First-principles data

At the PBE level, HfZrVN3 (space group P-3m1) shows an E_form of -1.40 eV/atom.

Experimentally, TiS (P63/mmc) has a volume of 15.18 Å³/atom (diffraction). At the PET-OMat-S (machine-learned potential) level, TiS (space group P63/mmc) shows a V/N of 14.8 Å³/atom.

According to MACE-MPA-0 (machine-learned potential), ordered W0.375Mo0.625N (space group P-6m2, No. 187) has a G_VRH of 219.2 GPa, an isotropic Young's modulus in the Voigt–Reuss–Hill (VRH) scheme of 565.6 GPa, a C11 of 723.5 GPa, a C12 of 332.0 GPa, a C13 of 255.1 GPa and a C33 of 914.8 GPa.

At the MACE-MPA-0+D3(BJ) (machine-learned potential) level, PbGeO3 (lead metagermanate) (space group R32, No. 155) (remark: without LO-TO splitting) shows a highest optical phonon frequency at Γ of 649 cm^-1.

At the PBE level, RbCuMnS2 (space group I-4m2) (-4.5% biaxial strain in the (001) plane, other dimensions held) shows a largest local magnetic moment (spin contribution) of 4.051 Bohr magnetons, an E(ε) − E(0) of 31.15 meV/atom and an average of the two in-plane principal stresses (tension taken as positive) of -5.415 GPa.

According to optB88-vdW, SSe5Zn6 (space group R3, No. 146) has a V/N of 23.4 Å³/atom.

At the PBEsol level, TiSiO4 (titanium orthosilicate) (space group Cmmm, No. 65) (biaxial ε_∥ = +0.75%, (001) plane) shows a V/N of 9.2 Å³/atom.

At the PBE level, ordered In0.8Ga0.2Bi (space group I-4m2, No. 119) (in the unit cell of In4GaSb5) shows a mean nearest-neighbor separation of 2.827 Å and a Bi-site bond length averaged over the 4 nearest neighbours of 2.840 Å.

Experimentally, unstrained PbTe (rocksalt, Fm-3m) has a highest zone-centre phonon of 31.46 cm⁻¹ (296 K, inelastic neutron scattering). According to PBEsol, rock salt lead(II) telluride (space group Fm-3m, No. 225) (uniaxial strain ∥ [001]: +2.4%) (remark: without LO-TO splitting) has a highest optical phonon frequency at Γ of 46 cm^-1.

As measured, Sn (Fd-3m) has a Debye temperature of 210 K (gray, calorimetric, low-temperature limit). As measured, Sn (I41/amd) has a Poisson's ratio of 0.33 (293 K, annealed), a Knoop hardness of 7.1 kgf/mm², or 0.0696 GPa (100 g load, mechanically polished), a longitudinal speed of sound of 3.32 km/s (298 K) and a transverse speed of sound of 1670 m/s (298 K, rolled). According to PBE, α-Sn (space group Fd-3m) has a ν_H of 0.261, a H_V (empirical estimate) of 3.106 GPa, a polycrystalline longitudinal sound velocity of 3.448 km/s, a polycrystalline shear wave velocity of 1.961 km/s and a Debye characteristic temperature from elastic data of 195.0 K.

At the HSE06 level, NaBiSn2O6 (space group P4mm) shows a computed energy gap of 2.72 eV.

According to bond-order (force field), cubic gallium(III) arsenide (biaxial ε_∥ = -2%, (001) plane) has an E(ε) − E(0) of 7.162 meV/atom and an average of the two in-plane principal stresses (tension taken as positive) of -2.563 GPa.

At the PBE level, wurtzite magnesium telluride (biaxial ε_∥ = -1.5%, (10-10) plane) shows a lowest zone-center optical phonon frequency (negative if imaginary) of 37.62 cm^-1, an orientationally averaged electronic relative permittivity ε_r,∞ of 5.493 and a long-wavelength index of refraction (isotropic average) of 2.344.

At the PET-OMAD-S (machine-learned potential) level, ordered NaTa0.5Nb0.5O3 (space group R3, No. 146) (uniaxial strain ∥ [0001]: -0.5%) shows a V/N of 11.9 Å³/atom.

When Li3Sb (Fm-3m) is measured, the smallest direct gap is 3.1 eV (film, optical). According to HSE06@PBE, Li3Sb (space group Fm-3m) has a computed direct gap E_g,dir of 2.996 eV.

At the r²SCAN level, Hg6S2Se3Te (space group P3m1, No. 156) shows a unit-cell edge length a of 4.355 Å, a c lattice constant of 21.42 Å, a volumetric mass density of 7.705 g/cm^3, a mean nearest-neighbor separation of 2.637 Å, a shortest Te–neighbor distance in the first coordination shell of 2.784 Å and a distance from tellurium to the furthest atom in its first coordination sphere of 2.840 Å.

When SnO2 (cassiterite, P42/mnm) is measured, the density is 7.02 g/cm³ (specific gravity). According to PBEsol, SnO2 (stannic oxide) (space group P3121, No. 152) has a unit-cell edge length a of 5.227 Å, a c lattice constant of 6.258 Å, a volumetric mass density of 5.071 g/cm^3 and a mean nearest-neighbor separation of 1.957 Å.

According to PBE, CoMgO2 (space group Ama2, No. 40) has an E_form of -1.63 eV/atom.

According to LDA, SbScSe2Te (space group R3m, No. 160) has a V/N of 25.7 Å³/atom.

According to PET-OMat-S (machine-learned potential), CsW3O9 (space group P6/mmm) (at 7.5 GPa) has a V/N of 14.1 Å³/atom.

At the PBE level, CsCl-type InPd (P = 10 GPa) shows a V/N of 16.8 Å³/atom.

According to LDA, CN2Nb3 (space group Pmmn, No. 59) (biaxial ε_∥ = -3%, (001) plane) has an electronic density of states near the Fermi level (within about 0.4 eV) of 0.449 states/eV per atom.

At the GFN1-xTB (tight binding) level, CSi3 (space group P-4m2) shows a V/N of 16.0 Å³/atom.

At the PBE level, AuOTeY (space group P3m1, No. 156) shows a V/N of 23.4 Å³/atom.